| Crystal | Symmetry | Case | measured | Theory | Remark | Result |
|---|---|---|---|---|---|---|
| SrC2 | P42/mmc | - | SrC2 (I4/mmm): density = 3.19 g/cm³ (pycnometry) | r2SCAN meta-GGA | - | volumetric mass density 3.11 g cm⁻³; energy relative to the most stable decomposition products 131 meV atom⁻¹; energy of cohesion 5.69 eV atom⁻¹ |
| Sr4LaBiSe4 | I4/m | neutral Se vacancy, Se-rich | - | r2SCAN meta-GGA | - | formation enthalpy 5.14 eV |
| (010)-oriented orthorhombic CaEu2Ag2 surface | Cmmm | - | - | RPBE | - | DFT (RPBE) adsorption energy for N* -1.42 eV |
| monoclinic KBiO2 | C2/c | - | volume = 18.92 Å³/atom (diffraction) | r2SCAN meta-GGA | - | V/N 19.1 Å3/atom |
| (310)-oriented monoclinic Be15PtSe16 surface | C2/m | - | - | r2SCAN meta-GGA | perhaps lowered by a distortion | surface energy γ 0.09 J m⁻² |
| tetragonal ZrGeO4 | I4_1/amd | - | - | r2SCAN meta-GGA | - | shear modulus G 89 GPa; Young's modulus 235 GPa |
| orthorhombic KIrPtSiAs | Imm2 | - | - | r2SCAN meta-GGA | - | total magnetic moment per atom 0.00 μ_B/atom |
| (010)-oriented orthorhombic LiTl11Pa4F32 surface | Amm2 | - | - | r2SCAN meta-GGA | - | surface energy γ 0.23 J m⁻² |
| tetragonal Cs3HfIBr6 | P4/mbm | - | - | r²SCAN+rVV10 | - | E_form -1.87 eV atom⁻¹ |
| tetragonal Mg2AgIn | P4/mmm | - | - | r2SCAN meta-GGA | - | V/N 20.3 Å3/atom |
| tetragonal NaZr6AlBi | P4/nmm | - | - | r2SCAN meta-GGA | - | bulk modulus B 60 GPa |
| cubic LuMg2 | Fd-3m | interstitial H | - | r2SCAN meta-GGA | - | binding energy for single-H insertion 0.51 eV; V(host + one H atom) − V(host) 1.2 Å3; M_tot(host cell + one H atom) − M_tot(host cell) 0.00 μ_B |
| orthorhombic CuBe2AlTe4 | Pmn2_1 | - | - | r²SCAN+rVV10 | - | V/N 24.7 Å3/atom |
| monoclinic Sm2(O2)(SeO3)2·2H2O | P2_1/c | - | - | HSE06 hybrid DFT | 4f levels left out | calculated Eg^dir 4.84 eV; calculated electronic band gap Eg with SOC included 4.75 eV |
| tetragonal NaAlC | P4/nmm | - | - | HSE06 hybrid DFT | - | calculated band gap 2.84 eV |
| (101)-oriented tetragonal Cu2BeSiS4 surface | I-42m | - | - | r2SCAN meta-GGA | - | surface energy γ 0.59 J m⁻² |
| cubic CoN | F-43m | - | - | r2SCAN meta-GGA | - | calculated band gap 0.00 eV |
| monoclinic B2ONH | C2/m | - | - | HSE06 hybrid DFT | - | calculated band gap 6.24 eV |
| cubic Ni2TiO4 | Fd-3m | - | - | r²SCAN+U+rVV10 | - | E_form -2.11 eV atom⁻¹ |
| monoclinic LuV31C31H | Cm | - | - | r2SCAN meta-GGA | - | V/N 9.0 Å3/atom |
| orthorhombic PtGeSe | Pca2_1 | - | volume = 18.24 Å³/atom (diffraction) | r²SCAN+rVV10 | - | V/N 18.4 Å3/atom |
| (101)-oriented orthorhombic PrNiGe3 surface | Cmmm | spin-unpolarized | - | r2SCAN meta-GGA | - | workfunction 3.69 eV |
| MgPt2Al2 | P-3m1 | (01-11) surface, slab: large | - | r2SCAN meta-GGA | - | ΔE_ads(CO) at the r²SCAN level -1.16 eV |
| Na4Li3Ag2Mg3Te8 | P3m1 | (0001) surface | - | r2SCAN meta-GGA | - | surface energy γ 0.31 J m⁻² |
| monoclinic La2MgTiO6 | P2_1/c | - | - | r2SCAN meta-GGA | - | r2SCAN-calculated ε_inf 4.81 |
| triclinic MgAg7BeIn23As16Se16 | P1 | - | - | r2SCAN meta-GGA | - | V/N 27.8 Å3/atom |
| LaMgNTe | R3m | (11-20) surface | - | r2SCAN meta-GGA | on (11−20), next to La and N | r2SCAN H2(g) dissociative chemisorption barrier 0.41 eV; Ea(H2* dissociation, r2SCAN) 0.51 eV; r2SCAN TS energy for H2 dissociation relative to the gas-phase molecule and clean surface 0.41 eV |
| orthorhombic LuFeO3 | - | - | optical gap = 2.06 eV (orthorhombic perovskite, powder, UV-visible absorbance) | r²SCAN+U | - | calculated band gap 2.74 eV |
| (010)-oriented triclinic WO3 surface | - | - | - | r2SCAN meta-GGA | - | surface energy γ 0.65 J m⁻² |
| (0001)-oriented trigonal SrIBr surface | P-3m1 | alternative termination | - | r²SCAN+rVV10 | - | surface energy γ 0.08 J m⁻² |
| orthorhombic BiRhHf14Ti8O48 | Cmm2 | - | - | r²SCANh | - | V/N 11.7 Å3/atom |
| (10-10)-oriented Zr2SnC MAX phase surface | - | - | - | r2SCAN meta-GGA | - | workfunction 3.73 eV |